[r2SCAN+U+rVV10] KMnO2 (C2/m): calculated density = 4.09 g/cm3, ΔE vs. competing phases = 6 meV per atom
[PBE] VOF (Pca21): calculated density = 4.31 g/cm3, ΔE vs. competing phases = 4 meV per atom, atomization energy per atom = 5.76 eV/atom [measured: VOF (rutile, P42/mnm): density 4.46 g/cm³ (directly observed density)]
[r2SCAN] Rb2FeO3 (Cmcm): maximum local magnetic moment = 2.88 μ_B, saturation magnetization = 0.00 T, energy by which FM order is favored over the best competing order = -149 meV per magnetic atom
[r2SCAN] YbFeGe (C2/m): calculated density = 8.56 g/cm3, ΔE vs. competing phases = 233 meV per atom, atomization energy per atom = 3.84 eV/atom, density of states at the Fermi level = 1.09 per eV per atom
[r2SCAN] WCoP (Pnma): net magnetic moment μ = 0.00 Bohr magnetons per atom
[r2SCAN] tetragonal lead tin fluoride: calculated E_g^dir = 3.89 eV [measured: PbSnF4 (fluorite, Fm-3m): band gap 3.5 eV (quenched to room temperature)]
[r2SCAN+D4] C3H5N3S2 (P1): ΔE_f = 0.10 eV/atom
[r2SCAN+rVV10] MoP3S2 (P-3m1): G = 33 GPa, modulus of elasticity in tension = 79 GPa
[PBEsol+DMFT at 600 K] TiV2I6 (P-3m1), double counting: following, kelvin: 600: magnetic-ion contribution to the states at the poorer edge of that gap = 70 %
[r2SCAN] CaAcV2O6 (Imm2): ΔE_f = -3.15 eV/atom
[r2SCAN] TlCoMn2O6 (P-31m): ΔE_f = -1.70 eV/atom
[r2SCAN] BaFe2O2Se2 (C2/m): net magnetic moment μ = 0.00 Bohr magnetons per atom
[r2SCAN] CaTa2O6 (calcium metatantalate) (R32): ΔE_f = -3.22 eV/atom
[a fit to the RPA's screening (on r2SCAN's bands)] BiSn2Se2Br3 (Cmc21): reciprocal screening length = 1.14 Å⁻¹
[r2SCAN+rVV10] Sr3CrSbO3 (P63/m): calculated density = 4.87 g/cm3, ΔE vs. competing phases = -23 meV per atom, atomization energy per atom = 5.01 eV/atom
[r2SCAN] HfCoCuAl (P3m1): average volume per atom = 14.2 Å^3/atom
[r2SCAN] LiCoAs (P4/nmm): average volume per atom = 14.0 Å^3/atom
[HSE06] SrCdSiS4 (Ama2): calculated electronic band gap = 3.81 eV [measured: band gap 3.61 eV (orthorhombic layered, powder, UV-vis-NIR diffuse reflectance)]
[r2SCAN+U] MnRhF6 (P-1): calculated electronic band gap = 0.64 eV
[PBE] NaMnZr2F11 (C2/m): maximum local magnetic moment = 4.22 μ_B, saturation magnetization = 0.00 T, energy by which FM order is favored over the best competing order = -1 meV per magnetic atom
[r2SCAN+rVV10] TlRhSn2S6 (C2/m): calculated density = 4.78 g/cm3, ΔE vs. competing phases = -36 meV per atom, atomization energy per atom = 3.95 eV/atom
[r2SCAN+U+rVV10] MnWBr4 (P1): net magnetic moment μ = 0.00 Bohr magnetons per atom
[r2SCAN] TlCo2SbO6 (P312): net magnetic moment μ = 0.00 Bohr magnetons per atom
[r2SCAN+U] Sr4CoO5 (P21/m): ΔE_f = -2.65 eV/atom
[HSEsol] Na2CdGeSe4 (I-4): ΔE_f = -0.80 eV/atom
[PBE] BaUSb3 (I4/mmm): net magnetic moment μ = 0.00 Bohr magnetons per atom
[r2SCAN+U+rVV10] CaCrF5 (C2/c): ΔE_f = -3.55 eV/atom
[PBE] Ba3V2S8 (R-3m): net magnetic moment μ = 0.00 Bohr magnetons per atom
[r2SCAN+rVV10] Rb3Lu3Te2S4 (P-3m1): average volume per atom = 28.8 Å^3/atom
[r2SCAN+rVV10] FeC7Br2 (P2/m) (remark: the magnetic order is undecided): maximum local magnetic moment = 3.48 μ_B, saturation magnetization = 0.25 T, absolute value of the spin polarization at E_F = 79 %, energy by which FM order is favored over the best competing order = 0.0 meV per magnetic atom
[r2SCAN] PtRuF8 (P-1): maximum local magnetic moment = 1.03 μ_B, saturation magnetization = 0.00 T, energy by which FM order is favored over the best competing order = -2 meV per magnetic atom
[PBE] NaGdF4 (sodium gadolinium fluoride) (P3): average volume per atom = 13.1 Å^3/atom